Calculated properties

[SevenNet-l3i5 (machine-learned potential)] Cr3Ga in Pm-3n: mean atomic volume = 12.1 Å³/atom; vs observed: volume 12.58 Å³/atom (diffraction)
[PBEsol] HfMoCo2Si2 in Pmn21: mean atomic volume = 13.1 Å³/atom
[PBE] 2H-gold, (11-20)-plane biaxial strain: +0.5%: mean atomic volume = 18.0 Å³/atom; vs observed: unstrained Au (P63/mmc): volume 17.77 Å³/atom (diffraction)
[rigid-ion Morse (force field)] MgSc2GeO6 in #14, under 10 GPa: mean atomic volume = 9.9 Å³/atom